Computed values

[PET-OMat-S (machine-learned potential)] N4Nb3V (space group No. 166), external pressure of 15 GPa: volume = 10.0 Å³ per atom
[r²SCAN] hexagonal AsK3: calculated E_gap = 0.46 eV
[r²SCAN+D3(BJ)] As2Te3, sheet: calculated minimum vertical band gap = 0.923 eV
[WC] CuGaO2 (space group R3m), at 6 GPa: calculated E_gap = 0.00 eV; vs lab value: CuGaO2 (phase not stated) at ambient pressure: optical gap = 3.6 eV (direct absorption edge, at F and L points)
[r²SCAN] wurtzite AsIn: volume = 28.5 Å³ per atom; vs lab value: AsIn (F-43m): volume = 27.79 Å³/atom (diffraction)
[PBE] LiIrAl2 (space group Fm-3m): electronic density of states near the Fermi level (within about 0.2 eV) = 0.391 states/eV per atom, mean magnitude of the group velocity on the Fermi surface = 7.796 10⁵ m/s
[r²SCAN] C4Hf2NbTi (space group No. 12), +0.8% (100) biaxial strain: volume = 11.7 Å³ per atom
[MACE-MPA-0 (machine-learned potential)] O4TiV (space group No. 65), +2% (001) biaxial strain: strain energy = 5.901 meV per atom, direction-averaged in-plane stress σip (positive for tension) = 4.474 GPa
[r²SCAN] NbBiO5 (space group Cc) (remark: doubtful: it includes the strain energy of another functional's geometry): enthalpy of formation = -1.86 eV/atom
[PBE] KMgSb (space group No. 129), -3% (110) biaxial strain (remark: doubtful): hole eff. mass (directional harmonic avg.) = 0.529 mₑ
[PBEsol] LuS4V (space group No. 141), -2% axial strain in the [110] direction: calculated minimum vertical band gap = 0.634 eV
[MACE-MPA-0 (machine-learned potential)] NbO4Ti (space group No. 123): volume = 10.2 Å³ per atom